r2SCAN meta-GGA gives Cs2LiF3 [C2/m] a hole mass (along b) of 1.8 m_e and a hole mass (at 3° from the normal to the ab plane) of 20 m_e.
r2SCAN+U shifted to the HSE06 gap gives strontium cobalt fluoride (Sr5Co2F16) [Ccce] a refractive index at 589 nm (along a) of 1.51, a refractive index at 589 nm (along b) of 1.52 and a refractive index at 589 nm (along c) of 1.53.
When KMnCl3 (Pnma) is measured, the ordered moment is 4.6 μB (α, for Mn). r2SCAN+U predicts that potassium manganese chloride [Pnma] has a largest spin moment within a sphere of 4.44 μB, a mean spin splitting in the top 1 eV of filled states of 0.002 eV, a mean spin splitting in the bottom 1 eV of empty states of 0.00 eV and a best other order less best altermagnet of 0.0 meV per magnetic atom.
r2SCAN meta-GGA gives Cu3Mo2O9 [P-1] an elastic constant (C11) of 106 GPa, an elastic constant (C12) of 44.6 GPa, an elastic constant (C13) of 44.7 GPa, an elastic constant (C22) of 51.9 GPa, an elastic constant (C23) of 32.6 GPa and an elastic constant (C33) of 135 GPa.
r2SCAN meta-GGA gives Ca5ZnIn4 intermetallic [P4/mmm] a states at the Fermi level per eV per atom of its element (Ca 3d) of 0.38, a states at the Fermi level per eV per atom of its element (Zn 3d) of 0.005, a states at the Fermi level per eV per atom of its element (In 5s) of 0.043 and a states at the Fermi level per eV per atom of its element (In 5p) of 0.51.
r2SCAN meta-GGA gives lithium tantalum hydride (LiTaH4) [P4/mmm] a formation energy of -0.28 eV per atom.
r2SCAN+rVV10 gives antimony-121 Mössbauer spectra of samarium gold antimonide (SmAuSb2) [P4/nmm] a mean isomer shift against InSb of -0.42 mm/s.
r2SCAN meta-GGA gives LiTlIn2I4 [P2/m] a r2SCAN gap without the coupling of 1.37 eV.
r2SCAN+rVV10 predicts that In3AsTeSe2 [Cm] has a mean Bader charge (In) of 0.95 e, a mean Bader charge (As) of -0.83 e, a mean Bader charge (Te) of -0.51 e and a mean Bader charge (Se) of -0.75 e.
As measured, C6H8BaO10S2 (P-1) has a volume of 10.71 Å³/atom (193 K, diffraction). r2SCAN+rVV10 gives C6H8BaO10S2 [P-1] a volume of 10.6 Å³ per atom.
r2SCAN+rVV10 predicts that neptunium-237 Mössbauer spectra of sodium gold neptunium selenide (NaAuNpSe3) [Cmcm] has an isomer shift against NpAl2 (Np) of 6 mm/s.
r2SCAN+U predicts that CuMg(SeO3)2 [C2/m] has a mean Bader basin volume (Cu) of 11.4 Å³, a mean Bader basin volume (Mg) of 4.8 Å³, a mean Bader basin volume (Se) of 15.8 Å³ and a mean Bader basin volume (O) of 14.7 Å³.
r2SCAN meta-GGA predicts that La2Pd4ZnAs3 [P-4m2] has a states at the Fermi level per eV per atom of its element (La 5d) of 0.60, a states at the Fermi level per eV per atom of its element (La 4f) of 0.11, a states at the Fermi level per eV per atom of its element (Pd 4d) of 0.27, a states at the Fermi level per eV per atom of its element (Zn 3d) of 0.009, a states at the Fermi level per eV per atom of its element (As 4s) of 0.041 and a states at the Fermi level per eV per atom of its element (As 4p) of 0.37.
r2SCAN meta-GGA gives Lu2CH2 [P-3m1] a band centre from the Fermi level (filled shells, H 1s) of -4.71 eV.
r2SCAN meta-GGA predicts that Ba2MgGa4Al3 intermetallic [P-4m2] has a field gradient Vzz (Ba) of 4.13 ×10²¹ V/m², a field gradient's asymmetry (Ba) of 0.72, a quadrupole coupling size (Ba) of 23.6 MHz, a highest NQR line (Ba) of 12.7 MHz, a field gradient Vzz (Mg) of -0.94 ×10²¹ V/m² and a field gradient's asymmetry (Mg) of 0.00.
r2SCAN+U predicts that strontium nickel oxide (SrNi4O8) [R-3m] has a largest spin moment within a sphere of 1.68 μB.
r2SCAN meta-GGA predicts that Ho2O2(CN2) [P-3m1] has a formation energy of -2.45 eV per atom.
r2SCAN meta-GGA predicts that La2AgGa3 intermetallic [Fmmm] has a states at the Fermi level of 0.68 per eV per atom.
r2SCAN+rVV10 gives Rb2PuO2Br4 [C2/m] an electron mass (along b) of 5.0 m_e.
r2SCAN meta-GGA predicts that Nb12Pd3In intermetallic [Pmmm] has an electrons per atom (filled shells, In 5p) of 2.3 and a band centre from the Fermi level (filled shells, In 5p) of -2.89 eV.
r2SCAN+rVV10 shifted to the HSE06 gap predicts that lithium actinium plutonium selenide (Li2AcPuSe4) [P2/m] has a refractive index at long wavelengths of 2.36, an electronic permittivity of 5.56, a refractive index at 589 nm of 2.50, a birefringence at long wavelengths of 0.146, a birefringence at 589 nm of 0.224 and an onset of direct absorption at 1 per μm of 2.58 eV.
r2SCAN+rVV10 gives SiTeS [P21/c] a hole mass (at 7° from the normal to the bc plane) of 1.5 m_e, a hole mass (along b) of 2.0 m_e and a hole mass (at 7° from c) of 2.6 m_e.
HSE06 hybrid DFT predicts that Th2Ni3ZnSi4 [P-4m2] has a calculated band gap of 0.00 eV.
r2SCAN meta-GGA predicts that Co2Ir intermetallic [Immm] has an interband ε2 (0.5 eV) of 75, an interband ε2 (0.75 eV) of 56, an interband ε2 (1 eV) of 40, an interband ε2 (1.25 eV) of 37, an interband ε2 (1.5 eV) of 34 and an interband ε2 (2 eV) of 27.